PBEsol+D3 run on BaCa3H4N4 in #107 finished: ΔEf = -1.0 eV atom⁻¹
PET-OMAD-S (machine-learned potential) run on Y2ZnAl3 in #194 finished: Hill shear modulus = 47.85 GPa, E_VRH = 117.5 GPa, C11 = 143.7 GPa, C12 = 34.02 GPa, C13 = 42.63 GPa, C33 = 122.5 GPa
GFN1-xTB (tight binding) run on Ga4P2AsSb in #115 finished: Hill shear modulus = 29.22 GPa, E_VRH = 75.91 GPa, C11 = 105.2 GPa, C12 = 35.69 GPa, C13 = 48.24 GPa, C33 = 92.09 GPa
r2SCAN+D3(BJ)-ATM run on K2BaMo2O8 in #166 finished: effective mass of electrons = 2.60 m_e
r2SCAN run on CuCdInS3 in Cm finished: volume per atom = 23 Å^3/atom
PBEsol run on In4Al2PAs5 in #156 finished: Debye characteristic temperature from elastic data = 277.0 K
r2SCAN+SOC run on Mg2PbSe4 in I-42m (remark: doubtful) finished: effective mass of electrons = 0.65 m_e
vdW-DF2 run on Ga2B2N3Sb in R3m finished: volume per atom = 13 Å^3/atom
r2SCAN run on orthorhombic-I hafnia finished: lattice parameter along the a axis = 5.063 angstrom, unit-cell edge length b = 10.01 angstrom, c lattice constant = 5.230 angstrom, theoretical density = 10.55 g cm⁻³, average nearest-neighbour interatomic distance = 2.076 angstrom [expt.: a = 5.06, b = 10.017, c = 5.228 Å (diffraction, on the paper's own axes); HfO2 (phase not stated): density 10.2 g/cm³]
LDA run on TiW2C2 in Immm, on the lattice of TiNb2C2 finished: DOS within ~0.2 eV of EF = 0.458 states/eV per atom
PET-MAD-S 1.6 (machine-learned potential) run on Li2NaZnF6 in #87 finished: min. optical phonon freq. at Γ (imag. as negative) = -191.6 cm-1
LDA run on Al3GaC2O2 in #42, -1.6% uniaxial strain along [010] finished: elastic strain energy = 2.125 meV per atom, uniaxial normal stress (compression negative) = -3.883 GPa
HSE06 run on Sn2SiGe3 in #156 finished: volume per atom = 26 Å^3/atom
PBEsol run on Sr2ScTaO6 in #123 finished: Hill shear modulus = 99.15 GPa, E_VRH = 247.5 GPa, C11 = 281.5 GPa, C12 = 118.5 GPa, C13 = 80.16 GPa
r2SCAN run on CuZnVO4 in #63 (remark: doubtful) finished: hole conductivity effective mass (directional harmonic mean) = 3.356 m_e
SOGGA run on Ba2Mg2Al in #12 finished: volume per atom = 34 Å^3/atom
r2SCAN+D4 run on Ba2PoTe in P4/mmm finished: static dielectric constant = 12
SCAN0 run on β-CuCNS in #186, -1% biaxial strain in the (10-10) plane finished: calculated electronic band gap = 4.1 eV [expt.: unstrained CuCNS (P63mc): band gap 3.6 eV]
r2SCAN run on lithium niobite (LiNbO2) finished: average lattice thermal conductivity at 300 K = 23.18 W/m·K, κ_lat ⊥ c at 300 K = 31.57 W/m·K, κL,c(300 K) = 6.414 W/m·K, isotopically pure lattice thermal conductivity κ_pure at 300 K, averaged over x, y and z = 23.60 W/m·K
r2SCAN+D3(BJ)-ATM run on NaLa2TaO6 in #146 finished: ε∞ (isotropic average) = 4.157, static refractive index n(0) averaged over directions = 2.039, refractive index difference ne − no = -0.063
r2SCAN run on SrMgAu5 in I-4m2 finished: phonon contribution to the basal-plane electrical resistivity at 300 K = 21.09 uOhm cm, phonon resistivity ρph parallel to c at T = 300 K = 27.67 uOhm cm, λ = 0.477, electron mean free path λ (300 K) = 7.823 nm
PET-MAD-S 1.6 (machine-learned potential) run on AgZr3 in #139 finished: min. optical phonon freq. at Γ (imag. as negative) = 88.46 cm-1
LDA run on CaInFeF6 in #149 finished: hole conductivity effective mass (directional harmonic mean) = 1.369 m_e, maximum spin magnetic moment on a single atom = 4.051 Bohr magnetons
HSE06 run on Ta3WSi2 in #42 finished: ΔEf = -0.5 eV atom⁻¹
LDA run on Sb4SSeTe4 in Pm (remark: doubtful: the gap is so narrow that the bands may be inverted) finished: hole conductivity effective mass (directional harmonic mean) = 0.144 m_e
AM05 run on MgAg2SiS4 in I-4 finished: ΔEf = -0.6 eV atom⁻¹
LDA+U run on Ni4SnSiO8 in #216, at 8 GPa finished: maximum spin magnetic moment on a single atom = 1.734 Bohr magnetons
HSE06 run on Cu2HgGeSe2Te2 in #42 (remark: doubtful) finished: calculated electronic band gap = 0.2 eV
r2SCAN run on Ca6PtAg in #38, +1.5% uniaxial strain along [010] finished: lattice parameter along the a axis = 9.520 angstrom, unit-cell edge length b = 4.231 angstrom, c lattice constant = 12.91 angstrom, theoretical density = 3.470 g cm⁻³, average nearest-neighbour interatomic distance = 3.069 angstrom, shortest Ag nearest-neighbour distance = 3.136 angstrom
PBEsol run on Pt7Au in #225 (remark: without LO-TO splitting) finished: highest-frequency Γ mode without LO–TO splitting = 200 cm-1
HSE03+SOC run on Nb (niobium metal), +1.5% uniaxial strain along [001], other dimensions held finished: DOS within ~0.2 eV of EF = 1.366 states/eV per atom, average electron speed at the Fermi level = 6.170 10⁵ m/s
rev-vdW-DF2 run on Hg3STe2 in #44 (remark: without LO-TO splitting) finished: highest-frequency Γ mode without LO–TO splitting = 232 cm-1